Co3CuGa4 (space group Im-3m), (110) surface by r²SCAN (remark: on the CoCuGa2 side of (110), nearest to Co) => barrier to splitting gaseous H2 in r2SCAN 0.02 eV, barrier to splitting adsorbed H2 in r2SCAN 0.09 eV, transition-state energy for splitting H2 in r2SCAN -0.26 eV, energy of H2's fragments side by side in r2SCAN -0.28 eV
Rb17Sc3In16Hf2O40 (space group Pm) by r²SCAN => density 5.96 g/cm³, energy above competing phases 37 meV/atom, cohesive energy 4.48 eV/atom
LaScPd (space group Amm2), ISPIN = 1 by r²SCAN => density 6.44 g/cm³, cohesive energy 4.56 eV/atom, states at Fermi level 1.087 per eV per atom
CuTa2Se4 (space group Pmn21) by r²SCAN => formation energy -0.80 eV/atom
defect chalcopyrite CdIn2Te4 by r²SCAN+rVV10 => bulk modulus 29 GPa
Ba2WRe2O12 (space group C2/c) by HSE06 => calculated band gap 4.89 eV
rock-salt BaTe by HSE06 => volume 43.8 Å³/atom; vs experiment: volume = 42.62 Å³/atom (diffraction)
MgNiO2 (space group I4/mmm) by HSE06 => largest atomic moment 1.70 μB, magnetisation 0.00 T, lead of parallel spins over the best other order -81 meV per magnetic atom